Computed values

CrO4Pd (space group Cmcm) by r²SCAN → V/N 12.9 A^3/atom
Mn5Na6Te8 (space group C2) by r²SCAN (remark: the magnetic order is undecided) → energy advantage of parallel spin alignment over the best alternative arrangement -211 meV per magnetic atom
GaHf2N5Zn2 (space group R3m) by r²SCAN+rVV10 → D_calc 8.80 g/cm3, energy relative to the most stable decomposition products 7 meV per atom, E_coh 5.49 eV per atom
Cl5Cs3Mn (space group I4/mcm) by r²SCAN+U+rVV10 (remark: the magnetic order is undecided) → site magnetic moment (max.) 4.30 μB, saturation magnetization 0.00 T, energy advantage of parallel spin alignment over the best alternative arrangement 0.0 meV per magnetic atom
MgBe(SO4)2 (space group C2) by G₀W₀@r²SCAN → lowest direct Eg^QP (G0W0 from r2SCAN) 10.16 eV, difference between the direct and fundamental band gaps (G0W0 from r2SCAN) 0.05 eV
GdHOS (space group P63mc) by r²SCAN+rVV10 → magnetization M 0.00 μB per atom
Ra2S4Si (space group P21/m) by r²SCANh → formation enthalpy -1.87 eV per atom
LiNbO6Sc2 (space group R3) by r²SCANh → calculated direct gap Eg^dir 5.46 eV, D_calc 4.20 g/cm3
Rb2Ti2O5 (space group C2/m) by r²SCAN+rVV10 → bulk elastic modulus 70 GPa
B2O6RbTa (space group R-3) by r²SCAN → V/N 13.2 A^3/atom
BH4NaO4 (space group Cc) by HSE → calculated electronic band gap 6.88 eV
HNO4Th3 (space group I-4m2) by r²SCAN → formation enthalpy -3.27 eV per atom
half-Heusler ZrPdPb (space group F-43m) by r²SCAN → magnetization M 0.00 μB per atom
Mg3MnO4 (space group Pmmn) by r²SCAN+rVV10 → calculated electronic band gap 1.16 eV
TaRe2B6 (space group Cmcm) by r²SCAN → bulk elastic modulus 322 GPa
TiMn2 (space group R-3m), double counting: fixed, kelvin: 300 by PBEsol+DMFT at 300 K with a fixed double counting, paramagnetic → Eg (DMFT, paramagnetic) 0.0 eV, mass renormalisation factor within DMFT 2.1, Sommerfeld parameter γ per f.u. in dynamical mean-field theory (DMFT) 31.8 mJ/(mol K²), maximum persistent local magnetic moment along one axis in the paramagnetic state (DMFT) 0.8 μB, largest DMFT instantaneous local moment m_inst along the spin quantisation axis 2.27 μB
Cl5Cs2NbS (space group I4mm) by GGA-PBE → D_calc 3.10 g/cm3, energy relative to the most stable decomposition products -18 meV per atom, E_coh 3.71 eV per atom
C36 MgNi2 (space group P63/mmc) by r²SCAN → calculated electronic band gap 0.00 eV
CuPt-ordered In0.5Ga0.5P (space group R3m) by HSEsol → V/N 22.4 A^3/atom
As2NiTi2 (space group P63/mmc) by GGA-PBE → bulk elastic modulus 134 GPa
AsPdY (space group P63/mmc) by r²SCAN → V/N 20.0 A^3/atom
Co5Fe7Ga4 (space group P-43m) by GGA-PBE → magnetization M 1.30 μB per atom
BaCu8P4 (space group I4/m) by GGA-PBE → V/N 15.6 A^3/atom; vs expt.: volume = 15.49 Å³/atom (diffraction)
VTcB2 (space group I41md) by r²SCAN → D_calc 7.59 g/cm3, energy relative to the most stable decomposition products -13 meV per atom, E_coh 6.51 eV per atom, density of states at the Fermi level 0.43 per eV per atom
BaSrTi2N4 (space group P4mm) by r²SCAN → D_calc 5.12 g/cm3, energy relative to the most stable decomposition products 14 meV per atom, E_coh 5.60 eV per atom
CsCuO (space group Cmcm) by HSE → calculated electronic band gap 2.38 eV
HfCrSi (space group Pnma), no spin by r²SCAN → V/N 15.0 A^3/atom
cotunnite-type BaBrCl by r²SCAN+rVV10 → V/N 32.3 A^3/atom
ordered Cs0.5Li0.5LuSe2 (space group R-3m) by r²SCAN+rVV10 → V/N 26.1 A^3/atom
Cl2Hg3S2 (space group Cmcm) by r²SCAN → D_calc 6.40 g/cm3, energy relative to the most stable decomposition products 20 meV per atom, E_coh 1.94 eV per atom; vs expt.: Cl2Hg3S2 (I213): density = 6.8 g/cm³ (single crystal)
Ba2CrF6 (space group P-1) by r²SCAN+U → formation enthalpy -3.69 eV per atom
GaLiNiZn (space group F-43m) by r²SCAN → formation enthalpy -0.33 eV per atom